First-principles data

Formula	Symmetry	Case	Functional	Remark	Result	experimental value
CsClF₆	R3̄m, No. 166	uniaxial strain ∥ [112̄0]: -1%	r2SCAN	-	static dielectric constant 7.5	-
B3 beryllium telluride	-	-	DD-r2SCANH	-	calculated energy band gap 3.03 eV	band gap = 2.7 eV (zincblende)
CuLi₄NBrCl	Imm2, No. 44	-0.5% (010) biaxial strain	WC	-	E_strain 0.291 meV/atom; average in-plane normal stress (+ tensile, − compressive) -0.575 GPa	-
AlGa₂B₂N₅	Imm2, No. 44	P = 4 GPa	r2SCAN+rVV10	-	unit-cell edge length a 2.870 Å; lattice constant b 14.37 Å; lattice parameter c 4.182 Å; density ρ 4.970 g/cc; ⟨dNN⟩ 1.682 Å; shortest Al nearest-neighbour distance 1.862 Å	-
SnPb₅S₂Te₄	Pm, No. 6	-1.2% (100) biaxial strain	PBEsol	without LO-TO splitting	top zone-centre optical mode 181 cm⁻¹	-
GeSbTe₃	R3m, No. 160	uniaxial strain ∥ [11̄00]: -1.6%	rVV10	-	cell volume per atom 31.7 Å^3/atom	-
VW2Mo5	I4/mmm	-	PBEsol	-	C33 490.3 GPa; C44 103.9 GPa; Voigt-Reuss-Hill Poisson ratio ν_VRH 0.306; speed of sound (longitudinal, polycrystalline) 6.030 km/s; transverse sound velocity vt of the polycrystalline aggregate 3.189 km/s; Debye characteristic temperature from elastic data 429.2 K	-
VCu₃S₂Te₂	Cmm2, No. 35	-	PET-MAD-S 1.6 (machine-learned potential)	without LO-TO splitting	top zone-centre optical mode 412 cm⁻¹	-
VTa₅C₆	P3̄m1, No. 164	-	PET-OMat-S (machine-learned potential)	-	lowest zone-center optical phonon frequency (negative if imaginary) 72.14 cm⁻¹	-
AlRhMo₂	Pmmm, No. 47	-	PET-OMAD-S (machine-learned potential)	-	enthalpy of formation -0.22 eV atom⁻¹	-
LiCaN	P42/mmc	-	LDA	-	lowest zone-center optical phonon frequency (negative if imaginary) 193.3 cm⁻¹	-
MoHfS₂Te₂	P6̄m2, No. 187	-	vdW-DF2	without LO-TO splitting	top zone-centre optical mode 351 cm⁻¹	-
PtIrTiMg	I4̄m2, No. 119	-	PBEsol	-	bulk modulus 197 GPa	-
CuHg2GaTe4	I-42m	-	HSE06	-	conduction-band effective mass 0.04 m₀	-
Ga₂Lu₂SiGe₃O₁₄	C2/m, No. 12	-	PBEsol	-	calculated energy band gap 1.67 eV	-
Cr₅W₃	P4/mmm, No. 123	-	WC	-	electronic DOS in a window of about ±0.2 eV centered on the Fermi energy 0.627 states/eV per atom	-